DFT results

PBEsol run on TaAs (I4₁md, tetragonal), [001], [110] shear strain component = +1.5% finished: E_strained − E_unstrained = 1.039 meV per atom, shear stress τ = 1.295 GPa
PBEsol run on BaCdCu₂O₄ (Cmmm, orthorhombic) (remark: doubtful: the cell and its end members may not have kept one structure) finished: energy of mixing ΔE_mix (reference states: BaCu₃O₄ and BaCd₃O₄, both in space group Cmmm) = 57.75 meV per atom
PBEsol+DMFT run on Pt₅Ni (Amm2, orthorhombic) finished: maximum long-time d-shell magnetic moment in the paramagnetic phase = 0.472 μB, largest instantaneous d-shell magnetic moment = 1.061 μB, quasi-particle mass in units of the bare band mass = 1.282
r²SCAN run on Ti₂PbO₂ (I4/mmm, tetragonal) finished: electronic DOS in a window of about ±0.4 eV centered on the Fermi energy = 0.649 states/eV per atom, spin polarisation of the electronic states near the Fermi level = 69.57 %, highest Gamma-point phonon wavenumber of the calculated cell = 607.1 cm-1, highest spin moment of any atom = 0.560 μB
AM05 run on PdNiSn (P4/nmm, tetragonal) finished: mean atomic volume = 15.5 Å3/atom
HSE06 run on HfOS (P4/nmm, tetragonal) finished: theoretical energy band gap = 1.90 eV
r²SCAN run on ordered In₀.₂₅Ga₀.₇₅P (Amm2, orthorhombic) finished: low-frequency dielectric constant = 11.2
HSE06 run on CdSn2I3Br3 (Cm) finished: theoretical energy band gap = 2.46 eV
r²SCAN run on YPt₃Ge (P4mm, tetragonal) finished: lattice constant a = 4.031 Å, cell length c = 5.732 Å, density ρ = 13.31 g/cm^3, nearest-neighbor distance averaged over all atoms = 2.507 Å
HSE06 run on Au5Ni (P4/mmm) finished: heat of formation = 0.06 eV atom⁻¹
PBEsol run on HgP₂ (C2/m, monoclinic) finished: electronic DOS in a window of about ±0.2 eV centered on the Fermi energy = 0.342 states/eV per atom, ⟨v_F⟩ = 8.170 10⁵ m/s
LDA run on MgZn5GeO8 (Immm) finished: mean atomic volume = 9.9 Å3/atom
r²SCAN run on Zr₄Nb₃ (I4/mmm, tetragonal) finished: mean atomic volume = 20.7 Å3/atom
LDA run on Ag2ZnSiS4 (Pmn21), +2% biaxial strain in the (001) plane finished: theoretical direct band gap = 1.121 eV; vs measured: unstrained Ag2ZnSiS4 (monoclinic, Pc): band gap = 3.28 eV (direct)
PBEsol run on NaErPoTe (R-3m, rhombohedral) (remark: not the ground state) finished: density ρ = 6.900 g/cm^3, nearest-neighbor distance averaged over all atoms = 3.119 Å, lattice constant a = 4.396 Å, cell length c = 45.46 Å, ⟨d⟩ from the Er site to its 6 NNs = 3.096 Å
r²SCAN run on FePd2Cu (P4/mmm), -1.5% uniaxial strain along [001] finished: lowest optical phonon frequency at Γ (imaginary shown as negative) = 106.2 cm-1
PBEsol+DMFT run on ScMnCo₄ (F-43m, cubic), fixed YMnCo₄ cell finished: maximum long-time d-shell magnetic moment in the paramagnetic phase = 3.794 μB, largest instantaneous d-shell magnetic moment = 3.901 μB
revTPSS run on In₃AlN₃As (Pmm2, orthorhombic) (remark: doubtful: it includes the strain energy of another functional's geometry) finished: heat of formation = -0.04 eV atom⁻¹
PBEsol run on LuCuO₂ (P6₃/mmc, hexagonal), (10-10) in-plane biaxial strain of -1.5%, no out-of-plane cell relaxation finished: lowest optical phonon frequency at Γ (imaginary shown as negative) = 17.68 cm-1, mean high-frequency relative permittivity = 5.336, orientationally averaged refractive index in the long-wavelength limit = 2.310
r²SCAN run on BeHg₂Te₃ (P3m1, trigonal) (remark: without LO-TO splitting) finished: highest Γ-point phonon frequency = 458 cm-1
HSE06 run on NaBC (P6₃/mmc, hexagonal) (remark: doubtful: it includes the strain energy of another functional's geometry) finished: heat of formation = -0.06 eV atom⁻¹
r²SCAN run on RbZnScBr₆ (P312, trigonal) finished: low-frequency dielectric constant = 8.2
r2SCANh run on InGa3N4 (Pmm2) finished: theoretical energy band gap = 1.94 eV; vs measured: InGa3N4 (alloy, P63mc): band gap = 2.55 eV (film, 105 nm, 295 K, optical transmission)
WC run on zinc blende MnTe, fixed MgTe cell finished: net magnetization = 2.49 μ_B/atom